Computed values

crystal; space group; system; theory; result; expt.
Ni3Ag3Al2; Pmm2; -; DFT (PBEsol); calculated E_gap 0.00 eV; -
Ga(110) slab; Cmcm; d_slab = 15.7 Å; DFT-LDA; calculated E_gap 0.00 eV; bulk Ga (Cmce): band gap = 0 eV (a metal, no gap)
Cs2MoOF5; I4mm; -; PET-OMat-S (machine-learned potential); mean atomic volume 22.9 A^3/atom; -
Zr4GaSi; I422; indium-on-gallium substitution, 1/4 substitution; DFT (PBEsol); substitution energy E_sub 1.23 eV; -